r2SCAN run on Ta2ZnC [R-3m, no. 166], same cell size and shape as Mo2ZnC finished: Debye temperature from elastic constants = 415.8 K
vdW-DF3-opt1 run on C28H14S2 [P-1, no. 2] (remark: doubtful: it includes the strain energy of another functional's geometry) finished: enthalpy of formation = 0.04 eV/atom
MS-B86bl run on CePd2Zn3 [P6/mmm, no. 191] finished: magnetic moment per atom = 0.20 μ_B/atom
r2SCAN+D3(BJ) run on C6Cl2As2S4 [P21/c, no. 14] finished: average first-shell bond length around the As site = 1.907 Å
r2SCAN+D3(BJ) run on C4H9N7 [P21/m, no. 11], P = 6 GPa finished: longest H bond length in the first coordination shell = 1.075 Å, volume change = -19.35 %
r2SCAN-L run on C10H8Cl2CuI2N2 [P-1, no. 2] finished: largest local magnetic moment (spin contribution) = 0.540 Bohr magnetons
PBEsol run on In3Al2NSb4 [C2] finished: volume = 26.9 A^3/atom
PBEsol run on cubic Laves phase YCo2, biaxially strained by -1.6% in the (111) plane finished: a-axis length = 7.008 Å, density = 7.988 g/cm3, average nearest-neighbor distance = 2.602 Å, d_min(Co–first shell) = 2.450 Å, longest Co bond length in the first coordination shell = 2.505 Å, strain perpendicular to the (111) plane = 1.682 % [measured: unstrained YCo2 (Fd-3m): a = 7.215 Å (diffraction)]
HSE06+D3(BJ) run on C7H5Br2NO2 [P-1, no. 2], P = 1 GPa finished: calculated min. direct gap = 3.813 eV, hole effective mass m_h* harmonically averaged over directions = 2.453 m_0
r2SCAN run on Al4B2N2As3P [P1, no. 1], P = 5 GPa finished: E_onset (α = 10 μm⁻¹) = 2.826 eV, optical reflectance for 589 nm light = 28.44 %, n(589 nm) = 3.282, imaginary refractive index (589 nm) = 0.093, n(193 nm) = 2.377, imaginary refractive index (193 nm) = 2.623
PBEsol run on Ta2Zn [Fmmm, no. 69], uniaxial strain ε = -1% along [010] finished: optical reflectance for 589 nm light = 54.53 %, n(589 nm) = 3.012, imaginary refractive index (589 nm) = 3.225, n(193 nm) = 1.597, imaginary refractive index (193 nm) = 2.580
r2SCAN+D3(BJ) run on TiSeTe [P21/m] finished: density = 5.697 g/cm3, average nearest-neighbor distance = 2.613 Å, a-axis length = 6.356 Å, lattice constant b = 3.651 Å, length of lattice vector c = 6.395 Å, interaxial angle β in the conventional cell = 91.73 ° [measured: TiSeTe (CdI2 type, P-3m1): density 5.79 g/cm³ (X-ray diffraction)]
WC run on LaIn2BiSe4 [P2/m, no. 10], biaxially strained by +1.2% in the (010) plane (remark: doubtful: the gap is so narrow that the bands may be crossed or inverted) finished: calculated VBM–CBM gap = 0.05 eV
PBEsol run on SrCu2GeO4 [P3221, no. 154] finished: enthalpy of formation = -1.58 eV/atom
CAM-B3LYP run on SrRhO6Br [P312, no. 149] finished: calculated VBM–CBM gap = 5.76 eV
GFN1-xTB (tight binding) run on ordered Si0.375Ge0.625 [R3m, no. 160], +3% biaxial strain in (0001), no Poisson relaxation finished: elastic strain energy = 21.15 meV atom⁻¹, ⟨σ_∥⟩ (tension positive) = 4.367 GPa
PET-MAD-S 1.6 (machine-learned potential) run on ordered Ta0.25Nb0.75B [Pm-3m, no. 221], uniaxial strain ε = -0.8% along [110] finished: elastic strain energy = 0.730 meV atom⁻¹, σ_uniaxial (tensile > 0) = -2.441 GPa
HSE06 run on W4CoGaS8 [F-43m], on the lattice of Cr4CoGaS8 finished: calculated VBM–CBM gap = 0.00 eV
PBEsol run on Ba2HfO4 [I4/mmm, no. 139] finished: elastic stiffness coefficient c33 = 206.1 GPa, elastic stiffness coefficient c44 = 45.03 GPa, ν_VRH = 0.283, isotropic aggregate V_P = 5.211 km s⁻¹, polycrystalline transverse sound velocity = 2.868 km s⁻¹, Debye temperature from elastic constants = 374.8 K
r2SCAN run on MgZr3Ir2NiIn2 [Amm2] finished: volume = 18.3 A^3/atom
GFN1-xTB (tight binding) run on 3R-WS2, uniaxial strain ε = +1.5% along [1-100] (remark: doubtful: it relaxed to a cell whose proportions differ from the given one's by over 8%) finished: elastic strain energy = 2.265 meV atom⁻¹, σ_uniaxial (tensile > 0) = 2.801 GPa
r2SCAN0 run on Al2B6N5P3 [P3m1, no. 156], uniaxial strain ε = +2% along [1-100] finished: calculated VBM–CBM gap = 1.69 eV
AM05 run on HfAuGa [P-62m, no. 189] finished: enthalpy of formation = -0.49 eV/atom
PBEsol run on RbMgNaTe2 [I-4m2, no. 119] finished: static dielectric constant κ = 12.1
optB88-vdW run on Mg6SnSiNF [F-43m, no. 216], uniaxial strain ε = -0.8% along [111] finished: volume = 17.0 A^3/atom
HSE06 run on Ni2CuPb [Fm-3m] finished: volume = 13.8 A^3/atom
PBEsol run on Ag2CoNiAl4 [P4mm, no. 99], same cell size and shape as Ru2CoNiAl4 finished: magnetic moment per atom = 0.07 μ_B/atom
r2SCAN+rVV10 run on GeTeSe [P-3m1, no. 164], same cell size and shape as PtTeSe finished: average nearest-neighbor distance = 2.721 Å, average distance from the Ge site to its 6 nearest neighbors = 2.735 Å
PBEsol+D3(BJ) run on K3NbSe2Te2 [Fmm2] finished: enthalpy of formation = -0.86 eV/atom
PBEsol run on GeS2 [I-42d, no. 122], uniaxial strain ε = +1.5% along [001] finished: calculated min. direct gap = 2.519 eV
r2SCAN+SOC run on Ca2MgAsN [P4/mmm, no. 123] finished: volume = 19.2 A^3/atom
WC run on MgZnGa [I4mm, no. 107] finished: volume = 17.6 A^3/atom